Computed values

formula; symmetry; experiment; method; result
CrRbO2; R-3m; -; r2SCAN+U+rVV10, averaged at 300 K; mean hole effective mass mh* 4.16 m_0
AsPO4; P1; AsPO4 (Pnma): volume 12.71 Å³/atom (diffraction); HSE06; volume 13.8 Å3/atom
PtTi2Sc; P4_2/mmc; -; r2SCAN; "density ρ 8.12 g cm⁻³; decomposition energy (negative if stable) 138 meV/atom; E_coh 5.37 eV atom⁻¹; DOS(EF) 0.76 per eV per atom"
ThGeTe; Imm2; -; r2SCAN+rVV10; heat of formation -1.16 eV atom⁻¹
Tl2I3Br; P4/nmm; -; r2SCAN+rVV10; "lowest Γ-point optical vibrational wavenumber 4 cm⁻¹; ω_max(Γ) with LO–TO splitting 171 cm⁻¹"
Al2ZnMo; I4/mmm; -; r2SCAN; "decomposition energy (negative if stable) 52 meV/atom; DOS(EF) 0.32 per eV per atom"
Ga5CoTi4; P4/mmm; -; r2SCAN; "density ρ 6.76 g cm⁻³; decomposition energy (negative if stable) 57 meV/atom; E_coh 4.22 eV atom⁻¹; DOS(EF) 0.54 per eV per atom"
SnCuSc; P6_3mc; -; r2SCAN+rVV10; net spin moment 0.00 Bohr magnetons per atom